Computed values

We ran MACE-MPA-0 (machine-learned potential) on Ga2NbSc (space group Pmmm) and found that its shear modulus (Hill average) is 56.91 GPa, its Young's modulus (Hill average) is 146.5 GPa, its Poisson's ratio (Hill average) is 0.287, its longitudinal speed of sound in a polycrystal is 5.352 km/s, its transverse speed of sound in a polycrystal is 2.926 km/s and its elastic Debye temperature is 375.5 K. When GeSi7 (space group P-43m) (ε_biax = -0.75% in the (001) plane) is calculated with GFN1-xTB (tight binding), the energy relative to the unstrained cell is 1.026 meV/atom and the mean in-plane stress, positive in tension is -0.993 GPa. We ran DFT (PBEsol) on Al2PAs (space group Cm) (at 1.5 GPa) and found that its longest distance from As to its first shell of neighbours is 2.444 Å and its change in volume is -1.801 %. We ran PET-MAD-S 1.6 (machine-learned potential) on NbO5V (space group Cm) (under biaxial strain of -3.6% in the (001) plane, other dimensions fixed) and found that its energy relative to the unstrained cell is 42.16 meV/atom and its mean in-plane stress, positive in tension is -15.08 GPa. We ran DFT (PBE) on HgMgSe5Zn3 (space group Cm) (fixed MgHgZn3S5 cell) and found that its calculated band gap is 0.67 eV. We ran DFT (r2SCAN) on Cs2I6InK (space group Fm-3m) (under biaxial strain of +2.4% in the (001) plane, other dimensions fixed) and found that its energy relative to the unstrained cell is 4.840 meV/atom and its mean in-plane stress, positive in tension is 0.643 GPa. When As2O6Pb (space group P-31m) is calculated with HSE06@PBE, the calculated smallest direct gap is 3.833 eV. We ran HSE06@PBE on Ba4HfO12Zr3 (space group Im-3m) (ε_biax = +2% in the (001) plane) and found that its calculated band gap is 4.98 eV. We ran MACE-MPA-0 (machine-learned potential) on AlCHf2 MAX phase (space group P63/mmc) and found that its volume is 16.6 Å³ per atom. We ran HSE06@PBE on CdO2Sn (space group P21/m) and found that its calculated band gap is 1.11 eV. When Al3AsGa2P4 (space group Imm2) is calculated with MS2, the hole mass (harmonic mean over directions) is 0.309 m_e. We ran DFT (PBEsol) on ClKO4 (space group F-43m) (under 4.5 GPa) and found that its volume is 14.9 Å³ per atom. When ClKO4 (F-43m) at ambient pressure is measured, the volume is 17.37 Å³/atom (diffraction). When Co2NiSi6 (space group Immm) (under 20 GPa) is calculated with DFT (PBE), the density of states within about 0.2 eV of the Fermi level is 0.194 states/eV per atom. We ran DFT (LDA) on AgBSi (space group P63/mmc) (under 7.5 GPa) and found that its calculated band gap is 0.00 eV. When a sheet of Te2W (uniaxial ΔL/L0 = +1.6% along the in-plane direction orthogonal to a shortest lattice vector) is calculated with r2SCAN+rVV10, the electron affinity is 3.82 eV. We ran DFT (PBE) on CdMg3Se6Zn2 (space group P3m1) and found that its elastic Debye temperature is 234.7 K. We ran SCAN on AgAuCu2In2 (space group P-6m2) (remark: doubtful: it includes the strain energy of another functional's geometry) and found that its formation energy is 0.04 eV per atom. When MgGeN2 (space group P3m1) (+1.6% uniaxial strain along [0001]) is calculated with hybrid DFT (HSE06) (remark: doubtful: it includes the strain energy of another functional's geometry), the energy relative to the unstrained cell is 6.277 meV/atom. We ran DFT (PBEsol) on BrCa2Cl5Rb2 (space group Cmmm) and found that its bulk modulus is 25 GPa. When GePb2Sn (space group P-4m2) (under uniaxial strain of -2% in the [110] direction) is calculated with PET-OMAD-S (machine-learned potential), the volume is 34.6 Å³ per atom. When BVGe2 (space group R3m) is calculated with DFT (PBE) (remark: not the ground state), the magnetic moment is 0.79 μB per atom. When Mg3O4Zn (space group Pmmm) (shear strain of +1.12% between the [001] and [100] directions) is calculated with PBE+D3(BJ), the electron effective mass is 0.29 electron masses. We ran LAK on ZrSnS2Se2 (space group Pm) (remark: doubtful: it includes the strain energy of another functional's geometry) and found that its formation energy is -0.96 eV per atom. We ran WC on MgTe (space group Fm-3m) (ε_biax = +1.5% in the (001) plane) and found that its energy relative to the unstrained cell is 3.723 meV/atom and its mean in-plane stress, positive in tension is 1.520 GPa. We ran DFT (PBEsol) on MoSi8W3 (space group C2/m) (under biaxial strain of +3% in the (001) plane, other dimensions fixed) and found that its mean distance to the nearest neighbour is 2.614 Å, its shortest distance from Mo to its first shell of neighbours is 2.634 Å and its longest distance from Mo to its first shell of neighbours is 2.680 Å. We ran MACE-MPA-0 (machine-learned potential) on Sr3Rh2O7 (space group I4/mmm) and found that its elastic constant C44 is 47.02 GPa, its Poisson's ratio (Hill average) is 0.317, its longitudinal speed of sound in a polycrystal is 5.712 km/s, its transverse speed of sound in a polycrystal is 2.958 km/s and its elastic Debye temperature is 413.0 K. We ran DFT (PBEsol) on CuGaS2 (space group P4/mmm) (under uniaxial strain of +3% in the [001] direction) (remark: without LO-TO splitting) and found that its highest zone-center phonon is 279 cm⁻¹. Experimentally, unstrained CuGaS2 (chalcopyrite, I-42d) has a highest zone-centre phonon of 372 cm⁻¹ (Raman spectroscopy). We ran DFT (PBE) on CdZnSe2 (space group P3m1) (remark: without LO-TO splitting) and found that its highest zone-center phonon is 195 cm⁻¹. When Co2Ag3Ru (space group P2/m) is calculated with DFT (PBEsol), the volume is 14.2 Å³ per atom. We ran MACE-MPA-0 (machine-learned potential) on C4Nb3Ta (space group Cmmm) (ε_biax = -1% in the (001) plane) and found that its energy relative to the unstrained cell is 4.637 meV/atom and its mean in-plane stress, positive in tension is -6.629 GPa. We ran DFT (PBEsol) on B2 ScRu (space group Pm-3m) and found that its density of states within about 0.2 eV of the Fermi level is 0.931 states/eV per atom, its mean Fermi velocity is 5.129 10⁵ m/s and its melting point is 1867 K. Experimentally, it has a melting point of 2210 °C, or 2483 K (CsCl type). When Si11Sn (space group R3) is calculated with PET-OMat-S (machine-learned potential) (remark: without LO-TO splitting), the highest zone-center phonon is 496 cm⁻¹.